Computed values

[PBEsol] tetragonal HfNbW2Mo4 (P4/mmm): V/N = 16 Å³/atom
[PBEsol] orthorhombic FeB4: V/N = 7 Å³/atom [measured: volume 7.28 Å³/atom (diffraction)]
[PBE] rhombohedral Pt4Bi7Sb (R3), +3.6% [1-100]/[11-20] shear strain: density of states N(E) averaged over approximately E_F ± 0.4 eV = 0.389 states/eV per atom, energy difference ΔE with respect to the unstrained lattice = 3.047 meV/atom, stress in shear = 0.979 GPa
[LAK] tetragonal BaAg2GeS4 (I-42m), +3% isotropic strain within the (001) plane: V/N = 26 Å³/atom [measured: unstrained BaAg2GeS4 (I-42m): volume 23.36 Å³/atom (diffraction)]
[PBE] orthorhombic TiAl2 (Cmmm), (001) plane strained biaxially by -3.6%, remaining dimensions unchanged (remark: without LO-TO splitting): ω_max(Γ) = 389 cm^-1
[PBEsol] HfTiO4 (C2), +1% biaxial strain in the (001) plane: length of lattice vector a = 5.542 Å, lattice constant b = 5.549 Å, unit-cell parameter c = 5.631 Å, mass density = 6.349 g cm⁻³, mean nearest-neighbor separation = 1.928 Å, shortest center-to-vertex distance in the Ti coordination polyhedron = 1.873 Å [measured: unstrained HfTiO4 (Pbcn): density 7.21 g/cm³]
[PBEsol] orthorhombic ordered In0.75Ga0.25 (Cmmm), (100) plane strained biaxially by -4.5%, remaining dimensions unchanged: density of states N(E) averaged over approximately E_F ± 0.2 eV = 0.393 states/eV per atom, half-trace of the in-plane stress tensor (compression negative) = -6.371 GPa
[PBE] rhombohedral ordered In1.5Ga0.5O3 (R3), under uniaxial strain of +1.2% in the [0001] direction: average transverse strain = -0.281 %
[PBEsol] cubic K2BiNbO6 (Fm-3m), in the K2TaNbO6 lattice (remark: doubtful): calculated direct band gap = 1.194 eV
[HSE06] InBiSb2 (P-4m2), on the lattice of InAuSb2: calculated bandgap energy = 0.0 eV
[PBE] WMo2Si6 (C222) (remark: without LO-TO splitting): ω_max(Γ) = 417 cm^-1
[PBE] cubic Ti2Fe12Ni9Si6 (Fm-3m): largest local magnetic moment (spin contribution) = 2.040 μB
[PBEsol] rhombohedral NbWAl10 (R-3): V/N = 16 Å³/atom
[r2SCAN] trigonal SnSi4C (P3m1): density of states N(E) averaged over approximately E_F ± 0.2 eV = 0.160 states/eV per atom
[PW91] tetragonal NbBi (I41md), (001) plane strained biaxially by +1.6%, remaining dimensions unchanged: energy difference ΔE with respect to the unstrained lattice = 9.619 meV/atom, half-trace of the in-plane stress tensor (compression negative) = 4.067 GPa
[LDA] SnO, atomically thin sheet, uniaxial ε = +1.5% along the shortest lattice translation: E_vac − E_CBM = 2.7 eV
[PBEsol] trigonal MnHgSSe (P3m1): length of lattice vector a = 4.146 Å, unit-cell parameter c = 6.705 Å, mass density = 6.099 g cm⁻³, mean nearest-neighbor separation = 2.445 Å, shortest center-to-vertex distance in the S coordination polyhedron = 2.347 Å, longest S bond length in the first coordination shell = 2.561 Å
[PBE] monoclinic ordered In0.375Ga0.625Sb (Pm), under uniaxial strain of +1% in the [001] direction: longest Ga bond length in the first coordination shell = 2.763 Å, average transverse strain = -0.207 %
[revPBE+SOC] GeS, atomically thin sheet, uniaxial Δa/a_0 = +1.5% at fixed transverse dimensions, with a the shortest lattice vector: E_vac − E_CBM = 3.2 eV
[MACE-MPA-0+D3(BJ) (machine-learned potential)] tetragonal Bi2O2BrI (P4mm) (remark: without LO-TO splitting): ω_max(Γ) = 454 cm^-1
[SevenNet-0 (machine-learned potential)] MnFeCo3Ni3 (P-4m2), -1% biaxial strain in the (001) plane: V/N = 11 Å³/atom
[AM05] La2Sb (I4/mmm): density of states N(E) averaged over approximately E_F ± 0.2 eV = 1.282 states/eV per atom
[PBE] orthorhombic CaPbTi2O5S (Amm2), at p = 5 GPa: longest Ti bond length in the first coordination shell = 1.933 Å, relative change in volume ΔV/V_0 = -5.353 %
[PBEsol] orthorhombic TiNiGe2 (Pmn21), under uniaxial strain of -0.75% in the [100] direction: density of states N(E) averaged over approximately E_F ± 0.2 eV = 0.421 states/eV per atom, energy difference ΔE with respect to the unstrained lattice = 0.461 meV/atom, stress along the uniaxial loading direction (positive for tension) = -1.186 GPa